DFT results

Q: What does DFT (r2SCAN) give for SnGeO4 (space group Cmmm)?
A: The lattice constant a is 6.437 Å, the lattice constant b is 6.551 Å, the lattice constant c is 3.050 Å, the density is 6.593 g/cm³, the mean distance to the nearest neighbour is 1.924 Å and the shortest distance from Ge to its first shell of neighbours is 1.876 Å.

Task: estimate the HSE06+D3 result for C16H12O2 (space group P2_1/c).
Answer: lattice constant a 11.05 Å, lattice constant b 7.615 Å, lattice constant c 15.80 Å, density 1.347 g/cm³, mean distance to the nearest neighbour 1.153 Å and β of the conventional cell 118.8 °
In experiments on it, a = 8.574, b = 8.254, c = 16.48 Å (single crystal, 296 K, single-crystal X-ray diffraction, on the paper's own axes).

Task: estimate the r2SCAN+rVV10 result for TiSn3S7Te (space group P3m1).
Answer: energy of formation -0.71 eV/atom

Q: What does MS2 give for RbLaS2 (space group R-3m)?
A: The calculated band gap is 2.93 eV.
In the lab, RbLaS2 (R-3m) shows a band gap of 3.84 eV (doped, band edge in photoluminescence excitation).